Simulation summary

Formula & Space group & System & Method & Remark & Result & measured \\
\hline
C8H6N2O2Te4 & P-1 & +2% biaxial strain in the (010) plane, other dimensions held & HSE06+D3(BJ) & - & calculated min. direct gap 0.287 eV; E_strained − E_unstrained 0.715 meV/atom; average in-plane normal stress (+ tensile, − compressive) 0.319 GPa & - \\
Zn4AlGaO7 & P63/mmc & - & r²SCAN & - & volume 11 Å3/atom & - \\
zinc fluoride & Fm-3m, cubic & - & HSE06+BSE & - & binding energy of the lowest Q = 0 exciton 0.934 eV; n at 589 nm including e–h interaction 1.631 & ZnF2 (rutile, P42/mnm): refractive index 1.497 (single crystal) \\
Ag₂GeS₃ & Cc, monoclinic & +1.5% biaxial strain in the (001) plane & r²SCAN & - & volume 23 Å3/atom & unstrained Ag2GeS3 (Cmc21): volume 22.06 Å³/atom (diffraction) \\
IrRhGe₄ & P4/mmm, tetragonal & - & PBEsol & - & volume 17 Å3/atom & - \\
Rh₂CoPb & I4/mmm, tetragonal & - & PBEsol & - & net magnetization 0.6 Bohr magnetons per atom & - \\
NbFeAs & P-62m, hexagonal & - & PBEsol+SOC & not the ground state & net magnetization 0.2 Bohr magnetons per atom & - \\
FePtCuNi₂ & Cm, monoclinic & R3m order with 20% unlike pairs & r²SCAN & doubtful: it includes the strain energy of another functional's geometry & energy measured from that of the Pm ordering with an unlike-pair fraction of 47% 13.34 meV/atom & - \\
Ni3AgCu4In4 & P3m1 & - & r²SCAN & - & density of states within about 0.4 eV of the Fermi energy 0.431 states/eV per atom & - \\
Zr8Fe3Pt & C222 & - & MACE-MPA-0 (machine-learned potential) & without LO-TO splitting & highest Γ-point phonon frequency 226 cm⁻¹ & - \\
Ag₂MnSeO₆ & R3, rhombohedral & spins up-up-down & r²SCAN & - & net magnetization 0.1 Bohr magnetons per atom & - \\
NiAgPd₂In₂ & P3m1, trigonal & - & HSE06 & - & volume 16 Å3/atom & - \\